Calculated properties

Compound, Space group, System, Functional, Remark, Result, experiment
trigonal ordered ZnSe0.5Te0.5, "P3m1, No. 156", -, r2SCAN+rVV10, -, calculated smallest direct gap 0.875 eV, "ZnSe0.5Te0.5 (alloy, F-43m): band gap = 2.12 eV"
hexagonal TbNi4Ga, "P6/mmm, No. 191", -, PBE, -, lattice constant a 8.595 Å; lattice constant c 4.012 Å, -
rhombohedral ordered Sc0.2Ga0.4Al0.4N, "R3m, No. 160", -, SevenNet-l3i5 (machine-learned potential), -, shear modulus (Hill average) 66.61 GPa; Young's modulus (Hill average) 177.1 GPa; elastic constant C11 310.5 GPa; elastic constant C12 118.4 GPa; elastic constant C13 86.93 GPa; elastic constant C33 349.3 GPa, -
tetragonal Sr2RuSnO6, "P4/mbm, No. 127", -, LAK, -, density of states within about 0.4 eV of the Fermi level 0.159 states/eV per atom; spin polarisation near the Fermi level -96.59 %; largest spin moment on one atom 1.411 μB, -
tetragonal KLiSnN2, "P-4m2, No. 115", -, PET-OMat-S (machine-learned potential), -, lowest optical phonon at the zone centre (negative if imaginary) 86.68 cm⁻¹, -
monoclinic ordered Mo0.5W0.5B4, "C2/m, No. 12", -, PBEsol, -, lattice constant a 7.599 Å; lattice constant b 2.949 Å; lattice constant c 7.598 Å; density 7.226 g/cm³; mean distance to the nearest neighbour 1.865 Å; β of the conventional cell 98.69 °, -
monoclinic SnO2, "C2/m, No. 12", -, LDA, -, volume 14 Å³ per atom, SnO2 (P42/mnm): volume = 11.92 Å³/atom (diffraction)
cubic TaPtSi, "F-43m, No. 216", -, LDA, -, calculated band gap 0.0 eV, -
D019 Ti3Ga, -, uniaxial strain ε = -1.5% along [11-20], r2SCAN, -, lowest optical phonon at the zone centre (negative if imaginary) 141.8 cm⁻¹, -
monoclinic ZrSnSe4, "P2/m, No. 10", -3% (100) biaxial strain, LDA, -, "energy relative to the unstrained cell 15.05 meV/atom; mean in-plane stress, positive in tension -3.486 GPa", -
trigonal ordered InAs0.5Sb0.5, "P3m1, No. 156", -, PBE, -, density 5.413 g/cm³; mean distance to the nearest neighbour 2.725 Å; lattice constant a 4.510 Å; lattice constant c 7.424 Å; mean distance from the In site to its 4 nearest neighbours 2.771 Å, -
Ga4N3Cl3, -, "freestanding sheet, -1% uniaxial strain along the shortest lattice vector", HSE06@PBE, -, calculated smallest direct gap 3.915 eV, -
InAlSb2, P3m1, -, PBEsol, -, hole mass (harmonic mean over directions) 0.083 m_e; shear modulus (Hill average) 23.99 GPa; Young's modulus (Hill average) 61.68 GPa; elastic constant C11 82.95 GPa; elastic constant C12 33.94 GPa, -
trigonal ordered InTe0.25Se0.25S0.5, "P3m1, No. 156", "P3m1 configuration, 0% heteroatomic pairs", PET-OMat-S+D3(BJ) (machine-learned potential), -, volume 29 Å³ per atom, -
Ti, Im-3m, -, PET-OMat-S (machine-learned potential), doubtful: the cell is unstable against strain in DFT, shear modulus (Hill average) 13.35 GPa; Young's modulus (Hill average) 38.23 GPa, "shear modulus = 15.3 GPa (β (bcc), 1273 K, average computed from measured single-crystal constants); Ti (P63/mmc): Young's modulus = 116 GPa (ultrasonic pulse-echo)"
VW3Si8, Immm, -, r2SCAN, -, lattice constant a 4.511 Å; lattice constant b 7.796 Å; lattice constant c 9.025 Å; density 8.656 g/cm³; mean distance to the nearest neighbour 2.568 Å, -
orthorhombic LiCuS2, "Pnnm, No. 58", -, PBEsol, -, volume 16 Å³ per atom, -
tetragonal ordered Sc0.25Ga0.25Al0.5N, "P-42m, No. 111", -, rVV10, -, hole mass (harmonic mean over directions) 2.386 m_e, -
monoclinic ordered Hf0.5Ti0.5N, "Cm, No. 8", -, LDA, -, density of states within about 0.4 eV of the Fermi level 0.390 states/eV per atom, -
beta-quartz GeO2, "P6222, No. 180", -, PBEsol, -, lowest optical phonon at the zone centre (negative if imaginary) -110.9 cm⁻¹, -
B7N4P3, R3m, -0.75% biaxial strain in the (0001) plane, GFN1-xTB (tight binding), -, calculated smallest direct gap 1.143 eV, -
orthorhombic HfTaTi2O8, "Pmmm, No. 47", -1% (001) biaxial strain, PBEsol, -, "density of states within about 0.4 eV of the Fermi level 0.416 states/eV per atom; spin polarisation near the Fermi level 19.87 %; largest spin moment on one atom 0.283 μB; energy relative to the unstrained cell 4.445 meV/atom; mean in-plane stress, positive in tension -6.049 GPa", -
monoclinic ordered Hg0.2Zn0.8S0.6Se0.4, "Cm, No. 8", -2% (0001) biaxial strain, PBEsol, -, volume 21 Å³ per atom, -
tetragonal Ta3Nb4N7, "I4/mmm, No. 139", "I4/mmm configuration, 38% heteroatomic pairs", PBE, -, density of states within about 0.4 eV of the Fermi level 0.463 states/eV per atom; energy relative to the I4/mmm order with 57% unlike pairs 7.753 meV/atom, -
ordered Sn0.5Ge0.5Se, -, freestanding sheet, r2SCAN+rVV10, -, electron affinity 3.9 eV, -
tetragonal SMoO6, "P4/mmm, No. 123", -, r2SCAN, doubtful, density of states within about 0.2 eV of the Fermi level 0.113 states/eV per atom, -
monoclinic Ba2BiPbO6, "C2/m, No. 12", -, PBEsol, -, energy of formation -1.9 eV per atom, -
tetragonal Rb5Fe3O6, "I-42d, No. 122", -, PBE+U, -, energy of formation -1.6 eV per atom, -
sellaite (MgF2), -, "uniaxial [110] strain of +1.6%, laterally clamped", HSE06, -, calculated band gap 9.1 eV, unstrained MgF2 (P42/mnm): band gap = 12.4 eV (reflectance)
Ti2CuAl, P4/mmm, -0.5% biaxial strain in the (001) plane, r2SCAN, -, volume 15 Å³ per atom, -
Si8Ge7C, F-43m, +2% biaxial strain in the (001) plane, r2SCAN, -, calculated band gap 0.0 eV, -
cubic SrHfO3, "Pm-3m, No. 221", at the lattice parameters of SrMoO3, PBE, -, mean distance to the nearest neighbour 2.163 Å; mean distance from the Hf site to its 6 nearest neighbours 1.998 Å, -